{"compound": "K3AuH4O4", "space_group": "No. 44", "method": "HSE06@PBE", "calculated minimum direct band gap [eV]": 1.486}
{"compound": "LiNbS3", "space_group": "No. 161", "system": "-1.5% biaxial strain in the (0001) plane", "method": "r²SCAN+D3(BJ)-ATM", "calculated minimum direct band gap [eV]": 1.174}
{"compound": "Zn2GaIn3O8", "space_group": "No. 166", "system": "+2.4% biaxial strain in the (0001) plane", "method": "HSE06@PBE", "calculated minimum direct band gap [eV]": 2.761}
{"compound": "cubic perovskite YAlO3", "space_group": "No. 221", "system": "at 15 GPa", "method": "GW (G0W0 from PBE)", "calculated minimum direct band gap [eV]": 5.433}
{"compound": "Cd2Zn2S3Se", "space_group": "No. 156", "method": "HSE06@PBE", "calculated minimum direct band gap [eV]": 1.719}
{"compound": "ZrSiO4", "space_group": "P-4m2", "method": "GW (G0W0 from PBE)", "calculated minimum direct band gap [eV]": 3.886}
{"compound": "Pb2YInSe5", "space_group": "No. 36", "method": "HSE06@PBE", "calculated minimum direct band gap [eV]": 1.921}
{"compound": "Ga3P2As", "space_group": "No. 119", "method": "vdW-DF2", "calculated minimum direct band gap [eV]": 0.162}
{"compound": "Li2TaNbO6", "space_group": "No. 5", "system": "-2% uniaxial strain along [010]", "method": "GLLB-SC", "calculated minimum direct band gap [eV]": 6.428}
{"compound": "Ga3PO7", "space_group": "No. 160", "method": "DFT-PBEsol", "calculated minimum direct band gap [eV]": 3.391}
{"compound": "Mg3Sb2", "space_group": "No. 164", "system": "-2.25% biaxial strain in the (0001) plane, other dimensions held", "method": "GW (G0W0 from PBEsol)", "calculated minimum direct band gap [eV]": 1.945}
{"compound": "BaSi2", "space_group": "Pnma", "method": "HSE06@PBE", "calculated minimum direct band gap [eV]": 1.211, "measured": "BaSi2 (Pnma): smallest direct gap 1.39 eV (film, 500 nm, 295 K, direct absorption edge from photocurrent spectrum)"}
{"compound": "ordered Na0.25Rb0.75H", "space_group": "No. 47", "system": "-1% uniaxial strain along [010]", "method": "DFT (LDA)", "calculated minimum direct band gap [eV]": 1.794}
{"compound": "ZnZrCSe", "space_group": "P3m1", "method": "DFT-PBE", "calculated minimum direct band gap [eV]": 0.850}
{"compound": "ScPb2TaO6", "space_group": "No. 38", "system": "+1.5% biaxial strain in the (100) plane", "method": "DFT-PBE", "calculated minimum direct band gap [eV]": 2.880}
{"compound": "wurtzite MgTe", "space_group": "P63mc", "method": "SCAN", "calculated minimum direct band gap [eV]": 3.091, "measured": "band gap 3.49 eV (β, wurtzite, direct)"}
{"compound": "B6PSb5", "space_group": "No. 156", "method": "AM05", "calculated minimum direct band gap [eV]": 0.604}
{"compound": "ZnSiO3", "space_group": "C2/m", "system": "at 6 GPa", "method": "PBE0@PBE", "calculated minimum direct band gap [eV]": 5.507}
{"compound": "Al3PAs2", "space_group": "No. 119", "system": "-2.25% uniaxial strain along [100], other dimensions held", "method": "GW (G0W0 from PBE)", "calculated minimum direct band gap [eV]": 2.370}
{"compound": "ZrGeTiSiO8", "space_group": "I-4m2", "system": "at 10 GPa", "method": "DFT-PBEsol", "calculated minimum direct band gap [eV]": 1.498}
{"compound": "ordered Ge0.125Si0.875", "space_group": "No. 215", "method": "WC", "calculated minimum direct band gap [eV]": 0.292}
{"compound": "Na3OCl", "space_group": "Pm-3m", "system": "-2% biaxial strain in the (111) plane", "method": "HSE06@PBE", "calculated minimum direct band gap [eV]": 3.729}
{"compound": "orthorhombic GeS", "system": "+2.4% biaxial strain in the (100) plane", "method": "HSE06@PBE", "calculated minimum direct band gap [eV]": 2.157, "measured": "unstrained GeS (Pnma): smallest direct gap 1.6 eV (single crystal, room-temperature absorption)"}
{"compound": "zinc-blende GaAs", "space_group": "F-43m", "system": "+3% uniaxial strain along [110]", "method": "RPBE", "remark": "doubtful: the gap is so narrow that the bands may be crossed or inverted", "calculated minimum direct band gap [eV]": 0.066, "measured": "unstrained GaAs (cubic, F-43m): band gap 1.42 eV (direct)"}